cubic V3Si, -0.5% [110] uniaxial strain
functional: DFT-PBEsol
volume: 12.6 Å³ per atom
lab value: unstrained V3Si (Pm-3n): volume 13.24 Å³/atom (diffraction)